Computed values

When Cu9In2Ge [P4/mmm] ((110)-plane biaxial strain: +2%) is calculated with PET-OMAD-S (machine-learned potential), the total energy per atom referenced to zero strain is 5.809 meV per atom and the avg. in-plane stress (+ = tension) is 3.441 GPa.
When Ti3C2Si MAX phase (P = 3 GPa) is calculated with LDA, the calculated band-gap energy is 0.00 eV. In the lab, Ti3C2Si (P63/mmc) at ambient pressure shows a band gap of 0 eV (a metal, no gap).
When Fe2TeSeS2 [Pm] ((100)-plane biaxial strain: +2%) is calculated with MS2, the calculated band-gap energy is 0.16 eV.
We ran HSE06 on MgGe6 [Cmcm] (remark: doubtful: it relaxed to a cell whose proportions differ from the given one's by over 8%) and found that its average DOS within approximately ±0.4 eV of the Fermi level is 0.225 states/eV per atom.
We ran PBEsol on Mo2RuCo3 [R-3m] and found that its average DOS within approximately ±0.2 eV of the Fermi level is 1.534 states/eV per atom, its spin polarization near EF is -17.71 % and its highest spin magnetic moment among all atomic sites is 0.729 μ_B.
When Cd3Be2S3Te2 [I-4m2] is calculated with PBEsol (remark: doubtful), the hole eff. mass (directional harmonic avg.) is 0.580 mₑ.
We ran rSCAN on MgHg2ZnTe4 [Pmm2] (-3% [001] uniaxial strain, lateral dimensions fixed) and found that its calculated band-gap energy is 0.92 eV.
When TiNiAl4 [I212121] is calculated with SevenNet-0 (machine-learned potential), the cell volume per atom is 14.8 Å^3/atom.
We ran r2SCAN+SOC on Nb8Au [I4/mmm] ((001)-plane biaxial strain: +2%) and found that its average DOS within approximately ±0.2 eV of the Fermi level is 0.851 states/eV per atom.
When BaRu2Ga5 [Immm] ((001)-plane biaxial strain: +1%) is calculated with r²SCAN, the maximum first-shell bond length around gallium is 3.271 Å.
When Sr2TaNO3 [Immm] ((001)-plane biaxial strain: +3%) is calculated with PET-OMat-S (machine-learned potential), the cell volume per atom is 15.6 Å^3/atom.
When Sr2AuAsO6 [C2/m] ((010)-plane biaxial strain: +1.5%) is calculated with HSE06, the a is 10.81 Å, the b-axis lattice constant is 5.213 Å, the cell length c is 5.129 Å, the mass density is 6.724 g cm⁻³, the mean distance to the closest neighbouring atom is 1.993 Å and the shortest As–X distance (X in the first shell) is 1.777 Å.